DFT results

formula & symmetry & functional & remark & formation energy per atom [eV atom⁻¹] & lab value \\
\hline
tetragonal AlSi$_{2}$TaO$_{8}$ & I-4m2, tetragonal & LAK & doubtful: it includes the strain energy of another functional's geometry & -3.02 & - \\
CdPbPF & P-6m2 & DFT (LDA) & - & -0.64 & - \\
monoclinic Y$_{2}$GeHfO$_{7}$ & Cm, monoclinic & DFT-PBE & - & -3.03 & - \\
tetragonal Ga$_{2}$Ir$_{2}$Ce & I4/mmm, tetragonal & PET-OMat-S (machine-learned potential) & - & -0.66 & - \\
TlGaS2 & P3m1 & r2SCAN+D3(BJ) & - & -0.49 & - \\
CuAl2-type NiZr$_{2}$ & - & DFT-r2SCAN & - & -0.32 & formation enthalpy -0.3234 eV/atom (298 K, direct synthesis calorimetry) \\
orthorhombic Ti$_{2}$SrBaO$_{6}$ & Amm2, orthorhombic & PW91 & doubtful: it includes the strain energy of another functional's geometry & -3.32 & - \\
hexagonal GaTlSeTe & P-6m2, hexagonal & PET-MAD-S 1.6+D3(BJ) (machine-learned potential) & - & -0.36 & - \\
monoclinic SnGeTe$_{2}$ & C2, monoclinic & SCAN & doubtful: it includes the strain energy of another functional's geometry & -0.10 & - \\
MgGeP2 & Pna21 & DFT-PBEsol & - & -0.29 & - \\
tetragonal Ge$_{5}$HfN$_{8}$ & I-4, tetragonal & PET-OMat-S (machine-learned potential) & - & -0.24 & - \\
orthorhombic WTaCN & Pmm2, orthorhombic & SevenNet-l3i5 (machine-learned potential) & - & -0.51 & - \\
orthorhombic Ge$_{2}$N$_{2}$O & Imm2, orthorhombic & DFT-PBEsol & doubtful & -0.65 & - \\
monoclinic AlGaY$_{2}$P$_{4}$ & Cm, monoclinic & PET-OMat-S (machine-learned potential) & - & -0.68 & - \\
cubic TiBaO$_{3}$ & - & DFT-PBEsol & - & -3.18 & TiBaO3 (P4mm): formation enthalpy -1659.8 kJ/mol (298 K) \\
tetragonal Ga$_{2}$CuZr & P4/nmm, tetragonal & DFT-PBEsol & - & -0.40 & - \\
monoclinic In$_{6}$AsSb$_{5}$ & Cm, monoclinic & PET-MAD-S 1.6 (machine-learned potential) & - & -0.25 & - \\
Ag2Li2Cl3Br & Pmm2 & MACE-MPA-0 (machine-learned potential) & - & -1.15 & - \\
monoclinic W$_{2}$SeTe$_{3}$ & C2/m, monoclinic & rev-vdW-DF2 & - & -0.16 & - \\
trigonal ZnCdMg$_{2}$S$_{4}$ & P3m1, trigonal & PW91 & doubtful: it includes the strain energy of another functional's geometry & -1.10 & - \\
tetragonal CuAgO & P4$_{3}$22, tetragonal & DFT-PBEsol & - & -0.26 & - \\
monoclinic Fe$_{4}$Mn$_{13}$La$_{2}$B$_{2}$ & C2/m, monoclinic & DFT-PBE & - & 0.05 & - \\
orthorhombic Pt$_{2}$ZrSi$_{3}$ & Pmc2$_{1}$, orthorhombic & optB88-vdW & doubtful: it includes the strain energy of another functional's geometry & -0.58 & - \\
orthorhombic GaB$_{7}$N$_{8}$ & Imm2, orthorhombic & MACE-MPA-0 (machine-learned potential) & doubtful: it includes the strain energy of another functional's geometry & -0.93 & - \\